Simulation summary

B20 NiSi (P2$_1$3), biaxially strained by -3% in the (001) plane by LDA (VWN) => density of states within about 0.2 eV of the Fermi energy 0.283 states/eV per atom
Pt (Fm$\bar{3}$m), under biaxial strain of +2.25% in the (111) plane, other dimensions fixed by LDA (VWN) => density of states within about 0.2 eV of the Fermi energy 1.932 states/eV per atom, Fermi velocity averaged over the Fermi surface 3.981 10⁵ m/s, Drude plasma energy ħω_p averaged over directions 8.402 eV, in-plane Drude plasma frequency 8.271 eV, bare c-axis plasma frequency ω$_p$,c 8.657 eV, direction-averaged ρλ 3.654 10⁻¹⁶ Ω m²; vs experiment: unstrained Pt (Fm-3m): plasma energy = 5.15 eV (Drude fit by eye to infrared optical constants), plasma energy = 5.1 eV
AgBiCd (P6$_3$mc) by vdW-DF-cx+U => density of states within about 0.2 eV of the Fermi energy 0.395 states/eV per atom
CaLa$_2$Mg (P4mm), using the CaLa$_2$Zn cell parameters by WC => density of states within about 0.2 eV of the Fermi energy 1.176 states/eV per atom, Fermi velocity averaged over the Fermi surface 2.805 10⁵ m/s
C$_2$ScTe$_2$Y$_3$ (P3m1), using the Y$_3$ScC$_2$Se$_2$ cell parameters by WC => density of states within about 0.2 eV of the Fermi energy 0.161 states/eV per atom
ZrRhPdCu (Pmmm), on the lattice of ZrRhPdAu by PBEsol => density of states within about 0.2 eV of the Fermi energy 0.279 states/eV per atom, Fermi velocity averaged over the Fermi surface 3.155 10⁵ m/s
Ba2LiCu (P4/mmm) by rev-vdW-DF2 => density of states within about 0.2 eV of the Fermi energy 0.943 states/eV per atom
MoP$_2$ (Cmc2$_1$) by r2SCAN-L => density of states within about 0.2 eV of the Fermi energy 0.179 states/eV per atom
Y3Pt2CuAl3 (P-62m) by r2SCAN+rVV10 => density of states within about 0.2 eV of the Fermi energy 0.571 states/eV per atom
Hg$_2$SeSn$_2$Te$_3$ (R3m) by HSE06 => density of states within about 0.2 eV of the Fermi energy 0.313 states/eV per atom
HfSe$_6$TiZr (P312), under an applied pressure of 2 GPa by LDA (VWN) => density of states within about 0.2 eV of the Fermi energy 0.206 states/eV per atom
RuPdGe2 (P4/mmm) by PBEsol => density of states within about 0.2 eV of the Fermi energy 0.496 states/eV per atom, Fermi velocity averaged over the Fermi surface 5.021 10⁵ m/s, shear modulus (VRH average) 42.39 GPa, Hill-averaged Young's modulus 118.1 GPa, c$_{11}$ 272.7 GPa, c$_{12}$ 133.1 GPa
AgSnY$_2$ (Fm$\bar{3}$m) by SCAN => density of states within about 0.2 eV of the Fermi energy 0.843 states/eV per atom, Fermi velocity averaged over the Fermi surface 2.880 10⁵ m/s
MnPd2Pt (P4/mmm) by LDA => density of states within about 0.2 eV of the Fermi energy 1.073 states/eV per atom, Fermi velocity averaged over the Fermi surface 3.069 10⁵ m/s, spin polarisation of the electronic states near the Fermi level 30.57 %, maximum local spin moment 3.434 μ_B
TiPdIn (Cmcm) by HISS => density of states within about 0.2 eV of the Fermi energy 0.346 states/eV per atom, spin polarisation of the electronic states near the Fermi level 14.81 %, maximum local spin moment 0.872 μ_B
Co$_2$In$_3$Ti$_3$ (P$\bar{6}$2m) by HSE06 => density of states within about 0.2 eV of the Fermi energy 0.203 states/eV per atom
MoP (P$\bar{6}$m2) by HSE03 => density of states within about 0.2 eV of the Fermi energy 0.312 states/eV per atom, Fermi velocity averaged over the Fermi surface 7.409 10⁵ m/s
BaIn$_3$Mg (I$\bar{4}$m2), biaxially strained by -1% in the (001) plane by r2SCAN+D3(BJ)-ATM+SOC => density of states within about 0.2 eV of the Fermi energy 0.288 states/eV per atom, strain-induced change in total energy 1.448 meV/atom, half-trace of the in-plane stress tensor (compression negative) -0.842 GPa
B2 FeV, biaxially strained by -2% in the (001) plane by HLE17 (remark: doubtful) => density of states within about 0.2 eV of the Fermi energy 1.083 states/eV per atom, Fermi velocity averaged over the Fermi surface 3.967 10⁵ m/s, maximum local spin moment 2.465 μ_B; vs experiment: unstrained FeV (Pm-3m): ordered moment = 0.9 μB (for Fe, ordered alloy, sublattice average, slight atomic disorder, neutron diffraction)
GaSbV$_6$ (Pm$\bar{3}$) by HSEsol+SOC => density of states within about 0.2 eV of the Fermi energy 0.974 states/eV per atom
CdInLi$_2$ (F$\bar{4}$3m), using the Li$_2$IrIn cell parameters by WC => density of states within about 0.2 eV of the Fermi energy 0.216 states/eV per atom, Fermi velocity averaged over the Fermi surface 11.97 10⁵ m/s
BaO4 (P2/m) by LDA => density of states within about 0.2 eV of the Fermi energy 0.648 states/eV per atom
AgAlGe (F$\bar{4}$3m) by AM05 => density of states within about 0.2 eV of the Fermi energy 0.232 states/eV per atom, Fermi velocity averaged over the Fermi surface 8.324 10⁵ m/s
SiTaZr (I4/mmm), sheared by +3% between the [001] and [100] axes by HSE12 => density of states within about 0.2 eV of the Fermi energy 0.300 states/eV per atom, strain-induced change in total energy 5.208 meV/atom, shear stress component 3.082 GPa
MnPd2In (Fm-3m) by PBEsol => density of states within about 0.2 eV of the Fermi energy 0.476 states/eV per atom, Fermi velocity averaged over the Fermi surface 6.926 10⁵ m/s, spin polarisation of the electronic states near the Fermi level -22.39 %, maximum local spin moment 3.856 μ_B; vs experiment: ordered moment = 4.3 μB (cubic, for Mn, 4.2 K)
AlAsCa$_4$ (P4/mmm) by PBEsol => density of states within about 0.2 eV of the Fermi energy 0.552 states/eV per atom, shear modulus (VRH average) 17.39 GPa, Hill-averaged Young's modulus 44.39 GPa, c$_{11}$ 50.90 GPa, c$_{12}$ 32.81 GPa, c$_{13}$ 15.23 GPa
CN$_2$Nb$_6$ (P$\bar{3}$1m) by PBEsol => density of states within about 0.2 eV of the Fermi energy 0.362 states/eV per atom, shear modulus (VRH average) 127.7 GPa, Hill-averaged Young's modulus 331.0 GPa, c$_{11}$ 435.9 GPa, c$_{12}$ 181.4 GPa, c$_{13}$ 189.7 GPa
AgMg$_5$ (R32), using the Mg$_5$In cell parameters by HSE06 => density of states within about 0.2 eV of the Fermi energy 0.273 states/eV per atom
Heusler Cu$_2$InSc, biaxially strained by +1% in the (001) plane by MS-PBEl => density of states within about 0.2 eV of the Fermi energy 0.361 states/eV per atom, Fermi velocity averaged over the Fermi surface 6.241 10⁵ m/s, strain-induced change in total energy 0.734 meV/atom, half-trace of the in-plane stress tensor (compression negative) 1.340 GPa
Lu$_3$S$_2$Te (P$\bar{3}$m1), using the La$_3$TeS$_2$ cell parameters by HSE06 => density of states within about 0.2 eV of the Fermi energy 0.548 states/eV per atom
GeHf$_2$ (I4/mcm) by r2SCAN+SOC => density of states within about 0.2 eV of the Fermi energy 0.327 states/eV per atom
NiAs-type NbS by LAK => density of states within about 0.2 eV of the Fermi energy 0.681 states/eV per atom, Fermi velocity averaged over the Fermi surface 5.275 10⁵ m/s